[rVV10] monoclinic Bi7O5F11 (space group C2): a-axis length = 13.587 Å, b-axis lattice constant = 5.595 Å, c = 9.303 Å, lattice parameter β = 95.98 ° [experiment: a = 13.524, b = 5.529, c = 9.189 Å (293 K, powder X-ray diffraction, on the paper's own axes)]
[revTPSS] tetragonal ZrAu2 (space group I4/mmm): Zr spin moment = 0.00 Bohr magnetons
[PBEsol+U] perovskite RbCoF3, on the r2SCAN+D4 structure (remark: on the structure from r²SCAN+D4): optical permittivity ε_opt = 2.69 [experiment: electronic permittivity 2.18 (infrared reflectivity fit)]
[BEEF-vdW] orthorhombic KNb3O8 (space group Cmcm): a-axis length = 3.819 Å, b-axis lattice constant = 21.770 Å, c = 9.125 Å [experiment: a = 3.799, b = 21.16, c = 8.903 Å (diffraction, on the paper's own axes)]